Q: What does r2SCAN meta-GGA give for Cu5O4F (Cmmm, #65) (remark: the magnetic order is undecided)?
A: The maximum local magnetic moment is 0.62 Bohr magnetons, the saturation magnetization is 0.19 T, the absolute spin polarisation at the Fermi level is 9 % and the lowest energy among non-FM spin configurations, referenced to FM is -47 meV per magnetic atom.

Task: estimate the r2SCAN meta-GGA result for BaCo2SnN2 (P-1, #2) (remark: the magnetic order is undecided).
Answer: maximum local magnetic moment 2.02 Bohr magnetons, saturation magnetization 0.34 T and absolute spin polarisation at the Fermi level 30 %

Task: estimate the r2SCAN+U result for Ni2ScNbO6 (P4/nmm, #129).
Answer: maximum local magnetic moment 1.56 Bohr magnetons, saturation magnetization 0.00 T and lowest energy among non-FM spin configurations, referenced to FM -91 meV per magnetic atom

As measured, MnSb2 (Pnnm) has an ordered moment of 2.7 μB (for Mn, 4 K, powder neutron diffraction).
Task: estimate the r2SCAN meta-GGA result for MnSb2 (Pa-3, #205).
Answer: maximum local magnetic moment 3.59 Bohr magnetons, saturation magnetization 0.49 T, absolute spin polarisation at the Fermi level 31 % and lowest energy among non-FM spin configurations, referenced to FM 22 meV per magnetic atom

Q: What does r2SCAN+rVV10 give for Ru3As2 (P-4m2, #115)?
A: The maximum local magnetic moment is 0.94 Bohr magnetons, the saturation magnetization is 0.41 T, the absolute spin polarisation at the Fermi level is 46 % and the lowest energy among non-FM spin configurations, referenced to FM is 9 meV per magnetic atom.

Task: estimate the r2SCAN+U result for MnIr2O5 (Cc, #9).
Answer: maximum local magnetic moment 3.59 Bohr magnetons, saturation magnetization 0.45 T, absolute spin polarisation at the Fermi level 17 % and lowest energy among non-FM spin configurations, referenced to FM 5 meV per magnetic atom

Task: estimate the r2SCAN meta-GGA result for Cu2NbO4F (P21/c) (remark: the magnetic order is undecided).
Answer: maximum local magnetic moment 0.69 Bohr magnetons, saturation magnetization 0.13 T and lowest energy among non-FM spin configurations, referenced to FM -19 meV per magnetic atom

Q: What does r2SCAN meta-GGA give for Mn4OsIr2Ga (I-4m2, #119)?
A: The maximum local magnetic moment is 3.60 Bohr magnetons, the saturation magnetization is 0.00 T, the absolute spin polarisation at the Fermi level is 0.00 % and the lowest energy among non-FM spin configurations, referenced to FM is -202 meV per magnetic atom.